titanium orthosilicate (TiSiO₄) in P4̄2₁m / DFT (LDA) / calculated widest band gap in the vicinity of the Fermi level: 1.508 eV / calculated energy separation between the highest filled and lowest empty states: 1.508 eV
MnCs₂Cl₆ in Fm3̄m, neutral vacant Cl site, 36-atom supercell / DSH (remark: doubtful) / calculated widest band gap in the vicinity of the Fermi level: 3.206 eV
AcFI₂, 2D form / HISS / calculated widest band gap in the vicinity of the Fermi level: 4.811 eV / calculated energy separation between the highest filled and lowest empty states: 4.811 eV
ordered Mg₀.₂₅Cd₀.₂₅Zn₀.₅O in I4̄2m / LAK / calculated widest band gap in the vicinity of the Fermi level: 1.532 eV / calculated energy separation between the highest filled and lowest empty states: 1.532 eV
GaIn₂Se₃ in C2/m / r2SCAN+D3(BJ) / calculated widest band gap in the vicinity of the Fermi level: 1.339 eV / calculated energy separation between the highest filled and lowest empty states: 1.339 eV
ordered CdSe₀.₅Te₀.₅ in Pmn2₁ / DFT-PBEsol / calculated widest band gap in the vicinity of the Fermi level: 0.352 eV / calculated energy separation between the highest filled and lowest empty states: 0.352 eV
ordered In₀.₇₅Al₀.₂₅N in Pmn2₁, neutral In on the Al site, 32-atom supercell / DD-RSH-CAM / calculated widest band gap in the vicinity of the Fermi level: 1.469 eV / calculated energy separation between the highest filled and lowest empty states: 1.469 eV
Ba2PdSe in R-3m, neutral Pd-on-Se antisite, 28-atom cell / DFT-HSE06 / calculated widest band gap in the vicinity of the Fermi level: 1.094 eV / calculated energy separation between the highest filled and lowest empty states: 1.094 eV
Cu3TaTe4 in P-43m, P substituting for Te, 1 in 16 / DFT-HSE06 (remark: doubtful: the run may have ended in a false, metastable or unconverged electronic or spin state) / calculated widest band gap in the vicinity of the Fermi level: 1.601 eV / calculated energy separation between the highest filled and lowest empty states: 0.000 eV
WBaN₃ in C2/m / evGW0@r2SCAN / calculated widest band gap in the vicinity of the Fermi level: 2.136 eV / calculated energy separation between the highest filled and lowest empty states: 2.136 eV
Hf2Zr2S5Se3 in P3m1, As substituting for S (site 5 of 5), 1 in 15 / HISS (remark: doubtful) / calculated widest band gap in the vicinity of the Fermi level: 0.807 eV
barium yttrium oxide (BaY₂O₄) in Cmcm, neutral vacant Y site, 28-atom supercell / sX-LDA (remark: doubtful) / calculated widest band gap in the vicinity of the Fermi level: 1.772 eV
In2SnSe3 in P21/m / DFT-HSE06 / calculated widest band gap in the vicinity of the Fermi level: 1.016 eV / calculated energy separation between the highest filled and lowest empty states: 1.016 eV
AgAuC₄N₄ in P2/c / DD-r2SCANH / calculated widest band gap in the vicinity of the Fermi level: 5.759 eV / calculated energy separation between the highest filled and lowest empty states: 5.759 eV
NaC2O2 in P21/c, N substituting for O (4-fold site), 6.25% N / DFT-HSE06 / calculated widest band gap in the vicinity of the Fermi level: 2.089 eV / calculated energy separation between the highest filled and lowest empty states: 2.089 eV / net magnetic moment of the simulation cell (spin only): 1 Bohr magnetons / largest on-site spin moment: 0.333 Bohr magnetons
Ag₃TeSe₃Br in R3m, Bi atom occupying a Se lattice site, 1 in every 12 substituted / DFT-HSE06 / calculated widest band gap in the vicinity of the Fermi level: 1.175 eV / calculated energy separation between the highest filled and lowest empty states: 1.175 eV / net magnetic moment of the simulation cell (spin only): 1 Bohr magnetons / largest on-site spin moment: 0.371 Bohr magnetons
monoclinic CuBa₂Si₂O₇, neutral Ar interstitial, 24-atom supercell / DD-RSH-CAM (remark: doubtful) / calculated widest band gap in the vicinity of the Fermi level: 7.053 eV
calcium metagermanate (CaGeO₃) in R3̄ / DFT-PBEsol / calculated widest band gap in the vicinity of the Fermi level: 3.915 eV / calculated energy separation between the highest filled and lowest empty states: 3.915 eV
CdS in P63mc, neutral Cd interstitial, 32-atom cell / rSCAN / calculated widest band gap in the vicinity of the Fermi level: 0.782 eV / calculated energy separation between the highest filled and lowest empty states: 0.056 eV; vs experiment: undoped CdS (phase not stated): band gap = 2.43 eV (298 K, direct, bulk value)
BeMgSi₂P₄ in I4̄ / PBE0 / calculated widest band gap in the vicinity of the Fermi level: 2.651 eV / calculated energy separation between the highest filled and lowest empty states: 2.651 eV
Zn₂Hg₃BeTe₆ in Cm, Bi atom occupying a Te lattice site (next to 1 Hg and 3 Zn), 1 in every 18 substituted / DFT-r2SCAN / calculated widest band gap in the vicinity of the Fermi level: 0.531 eV / calculated energy separation between the highest filled and lowest empty states: 0.000 eV
K2FeO6I in Fm-3m, neutral He interstitial, 40-atom cell / AM05+U (remark: not the ground state) / calculated widest band gap in the vicinity of the Fermi level: 0.229 eV / calculated energy separation between the highest filled and lowest empty states: 0.229 eV
InBi₃Se₆ in Cmc2₁, Sn atom occupying an In lattice site, 1 in every 4 substituted / DFT-r2SCAN / calculated widest band gap in the vicinity of the Fermi level: 1.036 eV / calculated energy separation between the highest filled and lowest empty states: 0.000 eV; vs experiment: Bi1.5In0.5Se3 (alloy, R-3m): band gap = 0.6 eV (film, optical)
AuScBaSe₃ in Cmcm, Pb atom occupying a Ba lattice site, 1 in every 6 substituted / DFT-HSE06 / calculated widest band gap in the vicinity of the Fermi level: 1.532 eV / calculated energy separation between the highest filled and lowest empty states: 1.532 eV